{"formula": "CeNi2As2", "sg": "I4/mmm", "xc": "PET-OMat-S (machine-learned potential)", "volume [Å³ per atom]": 16.7}
{"formula": "barium metal-I", "xc": "PBEsol", "volume [Å³ per atom]": 58.3, "experimental value": "volume = 63.44 Å³/atom (300 K, diffraction)"}
{"formula": "NaLiTaNbO6", "sg": "R3", "xc": "PW91", "volume [Å³ per atom]": 12.4}
{"formula": "Pt6GeGa2", "sg": "P-6", "xc": "PET-MAD-S 1.6 (machine-learned potential)", "volume [Å³ per atom]": 15.4}
{"formula": "titania", "sg": "P3_121", "xc": "Buckingham (force field)", "volume [Å³ per atom]": 21.4, "experimental value": "TiO2 (P42/mnm): volume = 10.41 Å³/atom (diffraction)"}
{"formula": "gold", "sg": "Im-3m", "xc": "PBEsol", "volume [Å³ per atom]": 17.3, "experimental value": "Au (Fm-3m): volume = 16.96 Å³/atom (diffraction)"}
{"formula": "Li2TaNbO6", "sg": "R3", "xc": "SCAN", "volume [Å³ per atom]": 11.2}
{"formula": "CsKZnS2O6", "sg": "R3m", "xc": "SevenNet-0 (machine-learned potential)", "volume [Å³ per atom]": 16.0}
{"formula": "ordered Mg0.75Zn0.25F2", "sg": "Immm", "xc": "PET-MAD-S 1.6+D3(BJ) (machine-learned potential)", "volume [Å³ per atom]": 10.9}
{"formula": "CoNiSi4", "sg": "C2/m", "xc": "PBEsol", "volume [Å³ per atom]": 12.6}
{"formula": "HfSnS4", "sg": "Imma", "xc": "PBE", "volume [Å³ per atom]": 24.1}
{"formula": "CsKAgSbCl6", "sg": "F-43m", "xc": "PET-MAD-S 1.6+D3(BJ) (machine-learned potential)", "volume [Å³ per atom]": 29.6}
{"formula": "WMoSe3Te", "sg": "C2/m", "xc": "SevenNet-l3i5+D3(BJ) (machine-learned potential)", "volume [Å³ per atom]": 20.9}
{"formula": "Ga2Al2SbAs3", "sg": "Fmm2", "xc": "PBE", "volume [Å³ per atom]": 25.1}
{"formula": "HfMoN2", "sg": "P-6m2", "xc": "SevenNet-0 (machine-learned potential)", "volume [Å³ per atom]": 12.8}
{"formula": "Hf2TiSnO8", "sg": "P2", "xc": "PBE", "volume [Å³ per atom]": 13.7}
{"formula": "PbSiGe2", "sg": "R3m", "xc": "PET-MAD-S 1.6 (machine-learned potential)", "volume [Å³ per atom]": 26.5}
{"formula": "caesium selenide", "sg": "Pnma", "xc": "PBEsol", "volume [Å³ per atom]": 42.3}
{"formula": "CaCuP", "sg": "P6_3/mmc", "xc": "SevenNet-l3i5 (machine-learned potential)", "volume [Å³ per atom]": 18.6}
{"formula": "In2SeS", "sg": "R3m", "xc": "r2SCAN+D3(BJ)", "volume [Å³ per atom]": 27.9}
{"formula": "NaCl-type barium sulphide", "xc": "SevenNet-l3i5 (machine-learned potential)", "volume [Å³ per atom]": 33.7, "experimental value": "volume = 32.58 Å³/atom (diffraction)"}
{"formula": "BaSnS2", "sg": "P2_1/c", "xc": "PET-OMAD-S (machine-learned potential)", "volume [Å³ per atom]": 28.3, "experimental value": "volume = 28.57 Å³/atom (diffraction)"}
{"formula": "ordered GaTe0.25Se0.75", "sg": "P2/m", "xc": "PBE+D3(BJ)", "volume [Å³ per atom]": 25.9}
{"formula": "ordered FeSn0.25Si0.75", "sg": "R3", "xc": "PBE", "volume [Å³ per atom]": 12.6}